{"compound": "CuPt-ordered Ga2PAs", "space_group": "R3m", "system": "-1% biaxial strain in the (0001) plane", "method": "PBE0@PBE", "computed minimum direct band gap [eV]": 2.586, "expt.": "GaP0.5As0.5 (alloy, F-43m): smallest direct gap 2.04 eV (polycrystal, 1e+17 carriers per cm³, 300 K, electroreflectance)"}
{"compound": "RbKH4N2", "space_group": "#6", "method": "PBEsol", "computed minimum direct band gap [eV]": 2.310}
{"compound": "Pb2ZrTiO6", "space_group": "Pmm2", "system": "+3.38% shear strain between [100] and [001]", "method": "PBEsol0", "computed minimum direct band gap [eV]": 4.508}
{"compound": "ordered Ga0.25Al0.75As", "space_group": "#38", "system": "uniaxial strain ε = +3% along [100]", "method": "GW (G0W0@PBE)", "computed minimum direct band gap [eV]": 1.641, "expt.": "unstrained Ga0.25Al0.75As (alloy, F-43m): smallest direct gap 2.42 eV (300 K, Schottky barrier photoresponse)"}
{"compound": "3C-carborundum", "space_group": "#216", "method": "GW (G0W0@PBE)", "computed minimum direct band gap [eV]": 5.593, "expt.": "smallest direct gap 6.0 eV (3C, 298 K)"}
{"compound": "In3Al4P3As4", "space_group": "#160", "system": "[0001] axis strained by +1.6%, remaining dimensions unchanged", "method": "r²SCAN", "computed minimum direct band gap [eV]": 1.214}
{"compound": "ordered In0.75Al0.25P", "space_group": "#8", "system": "[001] axis strained by -2.4%, remaining dimensions unchanged", "method": "HSE06@PBE", "computed minimum direct band gap [eV]": 1.888, "expt.": "In0.75Al0.25P (alloy, P63mc): band gap 2.05 eV (nanostructure, 300 K, cathodoluminescence)"}
{"compound": "ordered Ge0.5Si0.5O2", "space_group": "#216", "method": "PBE0@PBE", "computed minimum direct band gap [eV]": 6.779}